Benchmark for tetragonal Mo5Si3

Melting point: calculated: PET-MAD corrected by r2SCAN, by thermodynamic integration 2445 K | expt.: 2400 K; 2190 °C, or 2463 K (D8m, W5Si3 type)
Formation energy: calculated: DFT-LDA -0.452 eV/atom; r2SCAN-L -0.334 eV/atom; hybrid DFT (HSE06) -0.411 eV/atom; r2SCANh -0.41 eV/atom; SCAN -0.363 eV/atom; DFT (PBE) -0.398 eV/atom; DFT (PBEsol) -0.458 eV/atom; optB88-vdW -0.303 eV/atom; rVV10 -0.313 eV/atom; PBE0 -0.412 eV/atom; PET-OMat (a learned potential that was trained on PBE), at its own relaxed structure and not DFT's -0.4 eV/atom; vdW-DF2 -0.135 eV/atom; BEEF-vdW, with its ensemble's spread -0.4 eV/atom; DFT (r2SCAN) -0.399 eV/atom | expt.: -314 kJ/mol, or -0.407 eV per atom (formation enthalpy, at 298 K, by combustion calorimetry); -74 kcal/mol, or -0.401 eV/atom (formation enthalpy, 298 K)
Debye temperature: calculated: DFT (r2SCAN) 547 K | expt.: 521 K; 619 K (tetragonal W5Si3 type, calorimetric, heat capacity)